cubic CoSi (301) surface [P2_13], outer planes as cut: Si/Si/Co/Co at depths of 0.0/0.1/0.4/0.6 Å | optB88-vdW//rev-vdW-DF2 (remark: not checked against measurements) | vacuum work function: 4.77 eV; vs experimental value: CoSi (P213): work function = 4.87 eV (polycrystal)
orthorhombic TiSi (110) surface [Pnma], outer planes as cut: Si/Ti/Ti/Si at depths of 0.0/0.4/0.9/1.3 Å, axes: 6.5 × 3.6 × 5.0 Å | r²SCAN+rVV10//rev-vdW-DF2 (remark: not checked against measurements) | vacuum work function: 4.39 eV
tetragonal MoSi2 (112) surface [I4/mmm], outer planes as cut: Si/Si/Mo/Si at depths of 0.0/0.7/1.3/2.0 Å, axes: 3.2 × 3.2 × 7.9 Å | RPBE//rev-vdW-DF2 (remark: not checked against measurements) | vacuum work function: 4.39 eV; vs experimental value: MoSi2 (I4/mmm): work function = 4.5 eV
orthorhombic TiSi2 (113) surface [Fddd], outer planes as cut: Ti/Ti/Si/Si at depths of 0.0/0.6/0.8/1.4 Å, axes: 4.8 × 8.3 × 8.5 Å | optB88-vdW//rev-vdW-DF2 (remark: not checked against measurements) | vacuum work function: 3.42 eV; vs experimental value: TiSi2 (Fddd): work function = 3.95 eV
Ru(0001) with 25% of its top-layer atoms replaced by Mg | RPBE (remark: the added element's arrangement is assumed) | vacuum work function: 4.31 eV
hexagonal C (0001) surface [P6_3/mmc], graphitic structure, 20.0 Å slab, relaxed in the 1×1 cell, cut between atomic planes 3.33 Å apart | r²SCAN+rVV10 | vacuum work function: 4.37 eV; vs experimental value: C (graphite (HOPG), P63/mmc): work function = 4.56 eV ((0001) face, UPS secondary electron cut-off)
pseudomorphic Ru overlayer on Mo(110) at 1 ML coverage | DFT-PBEsol (remark: the added element's arrangement is assumed) | vacuum work function: 4.57 eV
In [I4/mmm], (001) surface, body-centred tetragonal structure, 17.7 Å slab, relaxed in the 1×1 cell, cut between atomic planes 2.52 Å apart | DFT-r2SCAN (remark: in r2SCAN the structure is unstable, or nearly so, even before it's strained) | vacuum work function: 4.09 eV; vs experimental value: In (I4/mmm): work function = 4.09 eV (polycrystal, photoelectric effect)
Cu(100) with 0.25 ML of adsorbed Cl | RPBE (remark: the added element's arrangement is assumed) | vacuum work function: 4.92 eV
Rh2Si [Pnma], (101) surface, outer planes as cut: Rh/Si/Rh/Rh at depths of 0.0/0.4/0.6/0.8 Å, axes: 5.5 × 3.9 × 7.4 Å | RPBE//rev-vdW-DF2 (remark: not checked against measurements) | vacuum work function: 4.57 eV
WSi2, (2 1 -1)-oriented surface, C11b structure, unreconstructed, vicinal to (110), lowest-energy edge termination in PBEsol at midway chemical potentials, whose least coordinated atom is Si with 5 neighbours, stoichiometric | DFT-PBEsol (remark: not checked against measurements) | vacuum work function: 4.62 eV
TiN [Fm-3m], (7 -1 1) surface, unreconstructed, vicinal to (100), lowest-energy edge termination in PBEsol at midway chemical potentials, whose least coordinated atom is N with 3 neighbours, with 0.5 more N atoms per period than the crystal and its terraces would have | LDA on rescaled PBEsol geometries (remark: not checked against measurements) | vacuum work function: 3.99 eV
cubic AlMo3 (211) surface [Pm-3n], outer planes as cut: Mo2/Al2Mo2/Mo2/Mo2 at depths of 0.0/0.5/1.0/2.0 Å | RPBE//rev-vdW-DF2 (remark: not checked against measurements) | vacuum work function: 4.12 eV
NiSi2 (132) surface, fluorite structure, unreconstructed, terrace ending in a whole Si-Ni-Si layer, vicinal to (111), lowest-energy edge termination in PBEsol at midway chemical potentials, whose least coordinated atom is Si with 5 neighbours, stoichiometric | LDA on rescaled PBEsol geometries (remark: not checked against measurements) | vacuum work function: 4.98 eV
hexagonal Pd2Si (10-10) surface [P-62m], outer planes as cut: Si/Pd/Pd/Si at depths of 0.0/0.3/1.5/1.9 Å | rev-vdW-DF2 (remark: not checked against measurements) | vacuum work function: 4.91 eV; vs experimental value: Pd2Si (P-62m): work function = 5.1 eV
Al(111) surface | r²SCAN+rVV10 | vacuum work function: 4.14 eV
tetragonal Al3Nb (103) surface [I4/mmm], outer planes as cut: Al/Al/Nb/Al at depths of 0.0/0.6/1.2/1.7 Å, axes: 3.8 × 3.8 × 8.6 Å | optB88-vdW//rev-vdW-DF2 (remark: not checked against measurements) | vacuum work function: 4.52 eV
cubic Rh [Fm-3m], cleavage along a (111) plane doped with Si at Rh sites, Γ_Si = 4.0 nm⁻² (1 per 4 primitive 2D cells), cell charge q = 0, cut between atomic planes spaced by 2.19 Å, post-cleavage state with Si on the geometry-optimized surface | DFT-r2SCAN | vacuum work function (of the face with Si): 5.00 eV
PdAl [P213], (110) surface, outer planes as cut: Pd/AlPd/Al/Al at depths of 0.0/0.7/1.4/1.8 Å | optB88-vdW//rev-vdW-DF2 (remark: not checked against measurements) | vacuum work function: 4.78 eV
orthorhombic Ni2Si (111) surface [Pnma], outer planes as cut: Ni/Si/Si/Ni2 at depths of 0.0/0.6/0.8/1.0 Å, axes: 5.0 × 3.7 × 7.0 Å | r²SCAN+rVV10//rev-vdW-DF2 (remark: not checked against measurements) | vacuum work function: 4.76 eV; vs experimental value: Ni2Si (Pnma): work function = 4.9 eV
VAl3 [I4/mmm], (101) surface, outer planes as cut: Al/Al/V/Al at depths of 0.0/0.9/1.7/2.6 Å, axes: 3.8 × 3.8 × 8.3 Å | rev-vdW-DF2 (remark: not checked against measurements) | vacuum work function: 3.95 eV
Co(0001), with a full layer of H in fcc hollows | r²SCAN on r²SCAN+rVV10 geometries | vacuum work function: 4.80 eV
tetragonal TiAl3 (213) surface [I4/mmm], outer planes as cut: Al/Ti/Al/Al at depths of 0.0/0.4/0.7/1.1 Å, axes: 3.8 × 3.8 × 8.6 Å | rev-vdW-DF2 (remark: not checked against measurements) | vacuum work function: 4.30 eV
VSi2 [P6222], (10-11) surface, outer planes as cut: Si/Si2/Si/VSi at depths of 0.0/0.6/1.2/1.7 Å | optB88-vdW//rev-vdW-DF2 (remark: not checked against measurements) | vacuum work function: 5.16 eV; vs experimental value: VSi2 (P6222): work function = 3.2 eV (298 K)